[DFT (r2SCAN)] Sn2ZrPtS4Se4, isolated sheet: theoretical band gap = 0.9 eV
[DFT-PBEsol] cubic ZrC: formation enthalpy = -0.9 eV atom⁻¹ [measured: formation enthalpy -47.7 kcal/mol (cubic)]
[DFT-PBEsol] rhombohedral ZrRuN2 [R-3m, No. 166], +1.2% [0001]/[1-100] shear strain: theoretical band gap = 0.4 eV
[LDA (VWN)] YHg [Pm-3m], +1% biaxial strain in the (001) plane: D(E) averaged from about 0.2 eV below to about 0.2 eV above EF = 1.194 states/eV per atom, average Fermi velocity = 3.137 10⁵ m/s
[DFT (r2SCAN)] Mg2Cd2ZnHgTe6 [P1]: mh* (harmonic average over directions) = 0.268 m₀, configurational energy relative to the ordered C2 structure containing 50% unlike pairs = 0.263 meV per atom
[PW91] monoclinic AuAg3Sn4 [P2/m, No. 10]: lowest ω_opt(Γ) (< 0 if imaginary) = 24.74 cm^-1
[PET-OMAD-S (machine-learned potential)] Sb2Te [P4/nmm] (remark: doubtful: it includes the strain energy of another functional's geometry): formation enthalpy = 0.1 eV atom⁻¹
[DFT-PBEsol] hexagonal AgIO3 [P63, No. 173]: mean atomic volume = 16 Å^3/atom [measured: AgIO3 (Pca21): volume 15.94 Å³/atom (diffraction)]
[DFT-PBE] cubic NiS [Fm-3m, No. 225]: mean atomic volume = 13 Å^3/atom [measured: NiS (R3m): volume 13.96 Å³/atom (diffraction)]
[DFT (r2SCAN)] rhombohedral HgRuP2 [R3m, No. 160], 1.5 GPa: volume change = -1.470 %
[DFT-PBEsol] hexagonal WAl5 [P6322, No. 182] (remark: doubtful: it includes the strain energy of another functional's geometry): formation enthalpy = -0.2 eV atom⁻¹
[DFT (LDA)] NiBNP [P-6m2]: D(E) averaged from about 0.2 eV below to about 0.2 eV above EF = 0.525 states/eV per atom
[rSCAN] hexagonal TiO2 [P6222, No. 180]: energy relative to the P3121 phase = -0.02 meV per atom
[DFT-PBE] TaMo2Si6 [C222]: D(E) averaged from about 0.2 eV below to about 0.2 eV above EF = 0.299 states/eV per atom
[DFT-PBE] orthorhombic SnSi3O8 [Cmmm, No. 65] (remark: doubtful: it includes the strain energy of another functional's geometry): formation enthalpy = -2.2 eV atom⁻¹
[hybrid DFT (HSE06)] orthorhombic BaSrHfZrO6 [Pmmm, No. 47]: theoretical Eg^dir = 4.968 eV
[DFT (r2SCAN)] rhombohedral MgAl2SnO6 [R32, No. 155], 4 GPa: volume change = -1.974 %
[DFT-PBE] hcp Re [P63/mmc], +3% biaxial strain in the (11-20) plane, other dimensions held (remark: without LO-TO splitting): top zone-centre optical mode = 104 cm^-1
[DFT-PBEsol] PdCoB2 [Pmn21], on the lattice of FeCoB2: D(E) averaged from about 0.2 eV below to about 0.2 eV above EF = 0.551 states/eV per atom
[optB88-vdW] h-BN [P63/mmc]: formation enthalpy = -1.6 eV atom⁻¹ [measured: formation enthalpy -254.4 kJ/mol, or -1.318 eV/atom (hexagonal, 298 K)]
[hybrid DFT (HSE06)] cubic HfNiGe [F-43m, No. 216], +1% (001) biaxial strain: theoretical Eg^dir = 1.606 eV
[rigid-ion Morse (force field)] pseudobrookite-type MgTi2O5, +1% (100) biaxial strain: energy relative to the unstrained structure = 1.478 meV per atom, average in-plane stress (σxx + σyy)/2 (tensile > 0) = 2.023 GPa
[PBE+D3(BJ)] orthorhombic CdZnSSe [Pmm2, No. 25], 1.5 GPa: mh* (harmonic average over directions) = 0.256 m₀
[rev-vdW-DF2] trigonal VNbSe2S2 [P3m1, No. 156]: formation enthalpy = -0.9 eV atom⁻¹